DFT results

SevenNet-l3i5 (machine-learned potential) gives CoPt (#10) a volume of 13.5 Å³ per atom. Measurements on CoPt (P4/mmm) find a volume of 13.34 Å³/atom (diffraction).

HSE06 hybrid DFT predicts that YScSi3N4O3 (#35) (remark: doubtful: it includes the strain energy of another functional's geometry) has an energy relative to the composition-weighted average of Y2Si3N4O3 and Sc2Si3N4O3 in their P-421m forms of 3.305 meV per atom.

DFT (PBEsol) gives SnGeSeS (#38) a volume of 23.0 Å³ per atom.

DFT-LDA gives a 2D sheet of GeSSe (#156) (4-layer stack) (remark: doubtful) a work function Φ of 6.05 eV.